First-principles data

Compound & Symmetry & System & Functional & Remark & Result & observed \\
\hline
Ba2Cu2Ga & P-3m1 & - & PBEsol with the coupling to phonons & - & γ 19.78 mJ/(mol K²) & - \\
P2PtRb2 & No. 63 & - & r2SCAN+rVV10 & - & low-frequency dielectric constant 10.9 & - \\
spinel MgSc2Se4 & No. 227 & - & r2SCAN+rVV10 & - & electron density-of-states effective mass 0.53 m_0; lightest principal electron mass 0.57 m_0; heaviest principal electron mass 0.57 m_0; energy of the next band above the CBM at the same k-point, relative to the CBM 0.21 eV; DOS effective mass md* for holes 1.94 m_0; mh* along the lightest direction 0.83 m_0 & - \\
La3Sb2Sc & No. 115 & - & r2SCAN meta-GGA & the magnetic order is undecided & largest atomic magnetic moment 0.36 μB; magnetization 0.05 T; absolute DOS spin polarization at EF 3 %; energy advantage of parallel spin alignment over the best alternative arrangement -10 meV per magnetic atom & - \\
AgI4Sb & No. 13 & - & r2SCAN+rVV10 & - & mass per unit volume 5.45 g/cm^3; energy above the convex hull of competing phases 22 meV atom⁻¹; atomisation energy per atom 2.28 eV/atom & - \\
Br3CaISr & No. 4 & - & r2SCAN+rVV10 & - & mass per unit volume 4.15 g/cm^3; energy above the convex hull of competing phases 31 meV atom⁻¹; atomisation energy per atom 3.90 eV/atom & - \\
1T-NbSe2 & - & - & r2SCAN+rVV10 & - & V/N 22.0 Å³/atom & NbSe2 (P-6m2): volume = 22.24 Å³/atom (diffraction) \\
TiVGe & P4/nmm & - & r2SCAN meta-GGA & - & ΔHf -0.63 eV/atom & - \\
Ca2NbO6Sc & No. 146 & - & r2SCAN, of the electrons alone, at long wavelengths & - & n 2.098; linear birefringence 0.038 & - \\
Si2P4O3F2 & P21 & gap: G0W0, wavelength: 589, thickness: 500 & r2SCAN+rVV10 with independent particles and G0W0's gap, at long wavelengths & - & static refractive index in the independent-particle approximation 2.19; static birefringence Δn (IPA) 0.516 & - \\
PbI2 & I41/amd & - & HSE06 hybrid DFT & - & calculated smallest direct gap 2.42 eV & PbI2 (hexagonal, P-3m1): band gap = 2.32 eV (298 K) \\
LuNiP & No. 187 & - & DFT (PBE) & - & ΔHf -1.19 eV/atom & - \\
K2LaO4Y & No. 12 & - & r2SCAN meta-GGA & - & mass per unit volume 4.44 g/cm^3; energy above the convex hull of competing phases 16 meV atom⁻¹; atomisation energy per atom 5.56 eV/atom & - \\
SrTe3 & No. 113 & - & r2SCAN+rVV10 & - & ΔHf -0.95 eV/atom & - \\
CNb3P & No. 63 & - & r2SCAN meta-GGA & - & V/N 14.1 Å³/atom & - \\
MoSi2-type Hf2Cu & I4/mmm & - & r2SCAN meta-GGA & - & r2SCAN resistivity of a square wire of width 8 nm at 300 K 47.2 uOhm cm & - \\
HfLiNO & No. 59 & - & a calculation of effective masses (r2SCAN on HSE06's structure, without spin-orbit coupling) & - & direction-averaged hole mass 0.40 m_0; electron density-of-states effective mass 0.85 m_0; lightest principal electron mass 0.20 m_0; heaviest principal electron mass 4.32 m_0; energy of the next band above the CBM at the same k-point, relative to the CBM 1.27 eV; DOS effective mass md* for holes 0.73 m_0 & - \\
YTe5 & P4/nmm & - & r2SCAN+rVV10 & - & hyperbolic window width ΔE 1.69 eV; metric chroma (C*) 21; L* colour parameter 87; a* -5; CIE b* 20; minimum plasma frequency over polarization directions 0.46 eV & - \\
BeF5Lu & No. 62 & - & r2SCAN meta-GGA & - & V/N 12.5 Å³/atom & - \\
B2O8TiW & No. 119 & - & HSE06 hybrid DFT & - & calculated smallest direct gap 3.77 eV; calculated Eg (with SOC) 3.68 eV & - \\
double perovskite Ba2O6SbY & No. 225 & - & G0W0 with spin-orbit coupling & - & calculated band gap Eg 6.33 eV & - \\
CdMoZr2 & No. 123 & - & anisotropic Eliashberg theory in PBEsol & - & superconducting critical temperature Tc (anisotropic Migdal–Eliashberg) 2.3 K & - \\
CaMg4Sb2Si & No. 166 & - & r2SCAN, averaged at 300 K & - & direction-averaged hole mass 0.44 m_0 & - \\
AsO4Tl3 & No. 44 & - & r2SCAN+rVV10 & - & V/N 18.8 Å³/atom & - \\
CsHgO4S & No. 12 & - & r2SCAN+rVV10 & - & mass per unit volume 5.82 g/cm^3; energy above the convex hull of competing phases 21 meV atom⁻¹; atomisation energy per atom 3.86 eV/atom & - \\
As2CaCoRu & No. 119 & - & r2SCAN meta-GGA & - & net magnetization 0.00 μB/atom & - \\
NaBaSb & P63/mmc & - & r2SCAN+rVV10 & - & net magnetization 0.00 μB/atom & - \\
CaBe2Ge2-type Pd2Sb2Sr & - & - & r2SCAN meta-GGA & - & V/N 23.5 Å³/atom & - \\
K3BF6 & Fm-3m & - & r2SCAN meta-GGA & - & high-frequency relative permittivity 2.05; min. optical phonon freq. -19 cm^-1; wavenumber of the highest vibrational mode at the Brillouin zone center with TO–LO splitting 695 cm^-1; dielectric factor 1/ε∞ − 1/ε0 in the Fröhlich coupling 0.405 & - \\
AlMnPt2 & No. 225 & - & r2SCAN meta-GGA & - & √⟨v_F²⟩ 7.08 10⁵ m/s & - \\
Br5K2NbO & No. 99 & - & r2SCAN+rVV10 & - & net magnetization 0.00 μB/atom & - \\
BaSr2 & No. 164 & - & linear response in PBEsol & - & electron-phonon interaction constant λ 0.21 & - \\